{"formula": "B₃N₂P", "sg": "I-4m2", "case": "-0.75% biaxial strain in the (110) plane", "xc": "LDA (VWN)", "theoretical energy gap [eV]": 1.22}
{"formula": "zinc-blende SeZn", "case": "+2.25% shear strain between [110] and [001]", "experiment": "unstrained SeZn (F-43m): band gap = 2.7 eV (bulk)", "xc": "r2SCAN", "theoretical energy gap [eV]": 1.80}
{"formula": "InGa3P2As2", "sg": "P3m1", "case": "at 2 GPa", "xc": "r²SCAN+D4", "cell volume per atom [Å³ per atom]": 22.0}
{"formula": "Hf-Sn compound Hf₂Sn", "sg": "Cmmm", "case": "+2% biaxial strain in the (100) plane", "xc": "r2SCAN", "distance from hafnium to the furthest atom in its first coordination sphere [Å]": 3.311, "strain component in the direction normal to (100) [%]": -2.188}
{"formula": "Al₂GaPSb₂", "sg": "P3m1", "xc": "PET-OMAD-S (machine-learned potential)", "bulk modulus B [GPa]": 58}
{"formula": "cubic ReO3", "sg": "Pm-3m", "case": "at 3 GPa", "experiment": "ReO3 (Pm-3m) at ambient pressure: plasma energy = 5.5 eV", "xc": "r2SCAN", "average DOS within approximately ±0.2 eV of the Fermi level [states/eV per atom]": 0.206, "average electron speed at the Fermi level [10⁵ m/s]": 9.198, "direction-averaged Drude plasma frequency [eV]": 5.936, "direction-averaged resistivity scaling figure of merit (ρ0λ) [10⁻¹⁶ Ω m²]": 12.82}
{"formula": "CGe₂Sn", "sg": "R3m", "case": "at 4 GPa", "xc": "HSEsol", "theoretical energy gap [eV]": 0.00}
{"formula": "Nb-Ta-Mo compound Nb₄Ta₃Mo₂", "sg": "P-3m1", "xc": "MACE-MPA-0 (machine-learned potential)", "G_Hill [GPa]": 36.98, "Hill Young's modulus EH [GPa]": 104.6, "second-order elastic constant C11 [GPa]": 257.9, "second-order elastic constant C12 [GPa]": 171.3, "second-order elastic constant C13 [GPa]": 184.8, "second-order elastic constant C33 [GPa]": 247.1}